Simulation summary

Calculations on Au in I4/mmm with PBEsol yield a volume per atom of 17.0 Å³ per atom. In experiments on Au (Fm-3m), the volume is 16.96 Å³/atom (diffraction).